First-principles data

compound & symmetry & case & functional & remark & result & observed \\
\hline
ε-Ti₂N & - & uniaxial strain ∥ [001]: -4.5% & PET-OMat-S (machine-learned potential) & - & average volume per atom 12.1 Å^3/atom & unstrained Ti2N (P42/mnm): volume = 12.37 Å³/atom (diffraction) \\
Mn₃Ge & Pm3̄m & 120° spin structure & PBEsol & - & average volume per atom 12.1 Å^3/atom & - \\
RuV₅Ge₂ & P4̄m2 & uniaxial strain ∥ [100]: -0.8% & r2SCAN & - & lattice parameter c 4.765 Å; ρ 7.928 g cm⁻³; ⟨dNN⟩ 2.416 Å; distance from germanium to the closest atom in its first coordination shell 2.605 Å; longest Ge–neighbour distance in the first coordination sphere 2.696 Å; mean transverse normal strain 0.192 % & - \\
Hf3Sn2 & P4/mbm & - & HSE06 & - & average volume per atom 22.1 Å^3/atom & - \\
Sc₅Sb₄Se & Immm & - & PBEsol & - & density of states within about 0.2 eV of the Fermi energy 0.272 states/eV per atom & - \\
Bi₃Sc₄Se & Cmmm & - & PET-OMAD-S (machine-learned potential) & without LO-TO splitting & top zone-centre optical mode 242 cm⁻¹ & - \\
ZnHg₂MgO₄ & Pmm2 & - & r2SCAN+D4 & doubtful: it includes the strain energy of another functional's geometry & ΔHf -1.14 eV/atom & - \\
KClF6 & R-3m & -0.8% biaxial strain in the (11-20) plane & BLYP+D3 & doubtful & direction-averaged hole mass mh (harmonic mean) 3.917 m0 & - \\
corundum-type Ti₂O₃ & - & uniaxial strain ∥ [11̄00]: +1.5% & GFN1-xTB (tight binding) & - & average volume per atom 9.5 Å^3/atom & unstrained Ti2O3 (R-3c): volume = 10.44 Å³/atom (diffraction) \\
AlInMn₂ & P4/mmm & - & PBEsol+SOC & - & density of states within about 0.2 eV of the Fermi energy 0.448 states/eV per atom; maximum absolute site-resolved orbital moment m_orb 0.022 μB & - \\
SnCuNiPd & Pmmm & - & HSE06 & - & calculated energy gap 0.00 eV & - \\
CdSn5Te6 & C2/m & +1% biaxial strain in the (001) plane & BLYP & - & average volume per atom 35.8 Å^3/atom & - \\